Calculated properties

ordered Cd0.5Zn0.5Se (R3m), +3% (0001) biaxial strain
functional: DFT-PBEsol
calculated direct band gap: 0.639 eV
measured: unstrained Cd0.5Zn0.5Se (alloy, F-43m): band gap = 2.1 eV (experimental value quoted from Adachi's 2009 compilation)

ordered In0.5Al0.5As0.875Sb0.125 (Pm), (001) in-plane biaxial strain of +1%, no out-of-plane cell relaxation
functional: DFT-PBE
calculated electronic band gap: 0.19 eV

NaAu2N (P4/mmm)
functional: RPBE
remark: doubtful
elastic stiffness constant C44: 7.43 GPa
polycrystalline Poisson's ratio ν (Hill average): 0.341

ZnGa6SiN8 (Pm)
functional: GFN1-xTB (tight binding)
cell volume per atom: 12.7 Å3/atom